DFT results

In the lab, AlAs (F-43m) at ambient pressure shows a volume of 22.67 Å³/atom (diffraction).
Q: What does MACE-MPA-0 (machine-learned potential) give for AlAs (external pressure of 2 GPa)?
A: The volume is 23 Å³/atom.

Q: What does DFT-r2SCAN give for NbTa<sub>2</sub>CN<sub>2</sub> (P-6m2, No. 187)?
A: The elastic constant C33 is 836.9 GPa, the elastic constant C44 is 186.8 GPa, the Poisson's ratio (Hill average) is 0.230, the longitudinal speed of sound in a polycrystal is 7.045 km/s, the transverse speed of sound in a polycrystal is 4.175 km/s and the elastic Debye temperature is 618.8 K.

Q: What does DFT-PBEsol give for merenskyite (PdTe<sub>2</sub>) ((0001) plane strained biaxially by -0.8%)?
A: The strain normal to the (0001) plane is 0.918 %.

Task: estimate the DFT-PBEsol result for Mo<sub>2</sub>ZrCN<sub>2</sub> (P3m1, No. 156) (in the Hf<sub>2</sub>ZrCN<sub>2</sub> lattice).
Answer: resistivity times mean free path, ρλ (along c) 19.59 10⁻¹⁶ Ω m²

Q: What does DFT-r2SCAN give for MoP (P-6m2, No. 187) (-0.8% uniaxial deformation along [0001])?
A: The resistivity at 300 K is 11 μΩ cm.

When Li (Im-3m) at ambient pressure is measured, the volume is 21.05 Å³/atom (20 K, diffraction).
Task: estimate the PET-MAD-S 1.6 (machine-learned potential) result for body-centered cubic Li (external pressure of 0.5 GPa).
Answer: volume 21 Å³/atom

Q: What does DFT-r2SCAN give for KAlSi (F-43m, No. 216)?
A: The theoretical smallest direct gap is 0.560 eV.

Experiment gives BN (cubic, F-43m) a hole mobility of 500 cm²/(V s) (5e+18 carriers per cm³, Hall mobility, p-type) and a hole mobility of 500 cm²/(V s) (300 K, p-type, acceptor concentration 5e18 cm-3).
Q: What does PBEsol on HSE06 bands + SOC give for BN (P-6m2)?
A: The hole mobility at 300 K (in the basal plane) is 136.1 cm²/(V s), the hole mobility at 300 K (along c) is 8.659 cm²/(V s), the hole mobility at 300 K (in the strained plane, on average) is 136.1 cm²/(V s) and the hole mobility at 300 K (normal to the strained plane) is 8.659 cm²/(V s).

Q: What does DFT-r2SCAN give for hcp Hf (P63/mmc)?
A: The resistivity times mean free path, ρλ (in the basal plane) is 15.17 10⁻¹⁶ Ω m² and the resistivity times mean free path, ρλ (along c) is 12.23 10⁻¹⁶ Ω m².

In the lab, NaBr (Fm-3m) at ambient pressure shows a volume of 26.65 Å³/atom (305 K, diffraction).
Task: estimate the PBE+D4 result for NaCl-type NaBr (external pressure of 2 GPa).
Answer: volume 24 Å³/atom

Q: What does DFT-PBEsol give for ordered In<sub>0.5</sub>Al<sub>0.5</sub>N (P3m1, No. 156)?
A: The bulk modulus is 162 GPa.

In experiments on NbC (Fm-3m) at ambient pressure, the density is 7.788 g/cm³. In experiments on NbC (face centered cubic, Fm-3m) at ambient pressure, a = 4.47 Å.
Q: What does DFT-PBEsol give for cubic NbC (external pressure of 7.5 GPa)?
A: The lattice constant a is 4.415 Å, the density is 8.097 g/cm³, the mean distance to the nearest neighbour is 2.208 Å, the shortest distance from C to its first shell of neighbours is 2.208 Å, the longest distance from C to its first shell of neighbours is 2.208 Å and the change in volume is -2.211 %.

Task: estimate the DFT-PBE result for C15 LaRh2 (Fd-3m).
Answer: density of states within about 0.2 eV of the Fermi level 0.532 states/eV per atom

Task: estimate the PET-MAD-S 1.6 (machine-learned potential) result for BeSO<sub>4</sub> (I-4, No. 82) ((001) plane strained biaxially by -2.4%).
Answer: energy relative to the unstrained cell 2.068 meV/atom and mean in-plane stress, positive in tension -1.207 GPa

Experiment gives Ga2AlN3 (alloy, P63mc) a band gap of 4.09 eV (film, photoluminescence peak).
Q: What does PBEsol+D3(BJ) give for Ga2AlN3 (P3m1) (+1% biaxial strain in the (0001) plane)?
A: The theoretical band gap is 2.3 eV.

Q: What does DFT-PBEsol give for BaSi<sub>4</sub> (I4/mmm, No. 139) (in the BaAl<sub>4</sub> lattice) (remark: doubtful)?
A: The density of states within about 0.2 eV of the Fermi level is 0.373 states/eV per atom.